## NaLu2HF6 (No. 12)
HSE06 results
mean atomic volume: 12.7 Å³/atom

## KH4BO4 (No. 88)
r2SCAN results
calculated direct band gap: 6.17 eV

## MnSbO4 (I41/a)
HSE06+D3 results
mean atomic volume: 11.0 Å³/atom

## BaMg4SiAs2 (No. 123)
r2SCAN+rVV10 results
mean atomic volume: 24.0 Å³/atom

## BiCl3 (P63)
r2SCAN+rVV10 results
mean atomic volume: 25.6 Å³/atom
measured: BiCl3 (Pna21): volume = 27.58 Å³/atom (diffraction)

## Sn3Ge2Sb2Te8 (P-3m1)
r2SCAN+rVV10 results
density: 6.40 g/cm³
energy above the convex hull of competing phases: 16 meV atom⁻¹
cohesive energy of the solid: 3.10 eV per atom

## TlBi2O4Br (No. 32)
r2SCAN+rVV10 results
calculated energy band gap: 0.30 eV

## AgTaS3 (No. 63)
PBE results
density: 6.77 g/cm³
energy above the convex hull of competing phases: 31 meV atom⁻¹
cohesive energy of the solid: 4.65 eV per atom
DOS at the Fermi level: 0.03 per eV per atom
measured: AgTaS3 (phase not stated): density = 6.82 g/cm³ (orthorhombic, layered)

## LaIn(BO3)2 (No. 148)
r2SCAN+U results
mean atomic volume: 12.1 Å³/atom

## Rb2Sc2SnSe5 (No. 11)
HSE06 results
calculated energy band gap: 1.95 eV

## BaXeF8 (I-4)
r2SCAN results
density: 3.93 g/cm³
energy above the convex hull of competing phases: 18 meV atom⁻¹
cohesive energy of the solid: 2.62 eV per atom

## BOF (No. 29), orbitals: B F O
r2SCAN+D4 results
calculated smallest direct bandgap minus fundamental bandgap of an isolated layer: 0.00 eV
monolayer ionization potential: 10.90 eV
vacuum level offset ΔE_vac between the two sides of an isolated layer: 0.00 eV
calculated band gap shift of the free-standing single layer relative to the bulk: 0.13 eV
isolated-layer net areal moment density m/A: 0 μB per nm²

## Rb3V(O2)4 (No. 121)
r2SCAN+U results
density: 3.79 g/cm³

## Ba2Pd4GaSn (Pmm2)
r2SCAN+rVV10 results
formation enthalpy: -0.73 eV per atom

## clinocervantite (SbO2)
r2SCAN results
density: 6.61 g/cm³
cohesive energy of the solid: 4.24 eV per atom
measured: SbO2 (cervantite, Pna21): density = 6.64 g/cm³ (synthetic); SbO2 (phase not stated): cohesive energy = 4.1853 eV per atom (0 K)

## Fe3B (No. 182)
r2SCAN results
maximum local moment m_max: 2.50 μ_B
saturation magnetic polarisation Js: 1.99 T
magnitude of the spin polarisation of the Fermi-level density of states: 48 %
FM stabilisation energy against the most favourable competing order: 94.7 meV per magnetic atom
measured: Fe3B (tetragonal, I-4): saturation magnetisation = 1.61 T (298 K)

## Y3Zn (No. 221)
r2SCAN results
maximum local moment m_max: 0.23 μ_B
saturation magnetic polarisation Js: 0.10 T
magnitude of the spin polarisation of the Fermi-level density of states: 55 %
FM stabilisation energy against the most favourable competing order: 7 meV per magnetic atom

## La9Ni2Te8 (P-3m1), no spin
r2SCAN results
formation enthalpy: -1.56 eV per atom

## CsBiTiS4 (P21)
HSE06 results
calculated direct band gap: 2.89 eV

## CuMnF4 (No. 140)
r2SCAN+rVV10 results
mean atomic volume: 11.0 Å³/atom

## Fe2CoSi2 (No. 12)
r2SCAN results
net magnetic moment μ: 0.60 μ_B/atom

## FeMoO4 (No. 12)
r2SCAN results
net magnetic moment μ: 0.00 μ_B/atom

## KCu3Te3 (No. 12)
r2SCAN+rVV10 results
formation enthalpy: -0.37 eV per atom

## LiLa2AsO6 (No. 148)
r2SCAN results
density: 6.63 g/cm³
cohesive energy of the solid: 5.78 eV per atom

## Cs2MgPuO6 (No. 139)
r2SCAN results
net magnetic moment μ: 0.00 μ_B/atom

## B3C2N3 (No. 44)
r2SCANh results
calculated energy band gap: 2.38 eV

## ZrIn3 (I4/mmm)
r2SCAN results
mean atomic volume: 22.4 Å³/atom

## LuCrSe3 (No. 62)
r2SCAN+rVV10 results
net magnetic moment μ: 0.60 μ_B/atom

## Na2Se (No. 62)
r2SCAN results
net magnetic moment μ: 0.00 μ_B/atom

## HfTaNbO7 (No. 1)
HSE06 with spin-orbit coupling results
difference between the direct and fundamental band gaps (HSE06+SOC): 0.14 eV
HSE06 band gap reduction due to spin-orbit coupling: 0.02 eV

## elpasolite Cs2NaBiF6 (Fm-3m)
PBE0 results
calculated energy band gap: 7.18 eV

## cubic K3Sb
r2SCAN+rVV10 results
mean atomic volume: 36.8 Å³/atom
measured: volume = 38.29 Å³/atom (diffraction)